DFT-PBEsol predicts that HfZrRuCo (space group F-43m, No. 216) has a volume per atom of 16.1 A^3/atom.
MACE-MPA-0 (machine-learned potential) gives FeCo3Pd2 (space group P-3m1, No. 164) a volume per atom of 12.9 A^3/atom.
Experimentally, GeI2 (P-6m2) has a volume of 32.94 Å³/atom (diffraction). DFT (LDA) gives GeI2 (space group P-3m1) a volume per atom of 33.3 A^3/atom.
In experiments on EuFeO3 (Pnma), the volume is 11.57 Å³/atom (diffraction). PET-OMat-S (machine-learned potential) gives EuFeO3 (space group Pnma, No. 62) (remark: not the ground state) a volume per atom of 12.0 A^3/atom.
DFT-PBEsol predicts that MoPt8 (space group I4/mmm, No. 139) has a volume per atom of 15.0 A^3/atom.
hybrid DFT (HSE06) predicts that Sc2Co3Ge (space group P63/mmc, No. 194) has a volume per atom of 13.7 A^3/atom.
B3LYP predicts that Mg8SeTe7 (space group Pmm2, No. 25) has a volume per atom of 33.7 A^3/atom.
EAM (force field) predicts that Ti3AuAl2 (space group Cmmm) has a volume per atom of 17.6 A^3/atom.
DFT (r2SCAN) gives Zr4PtIn2Ga (space group I4/mmm, No. 139) a volume per atom of 20.2 A^3/atom.
DFT-PBEsol gives LaCu2F6 (space group C2/m, No. 12) a volume per atom of 14.7 A^3/atom.
PET-MAD-S 1.6 (machine-learned potential) predicts that ThPt2B2C (space group I4/mmm, No. 139) has a volume per atom of 13.0 A^3/atom.
optB88-vdW predicts that Ba4AlInSn2As2 (space group Pm, No. 6) has a volume per atom of 36.8 A^3/atom.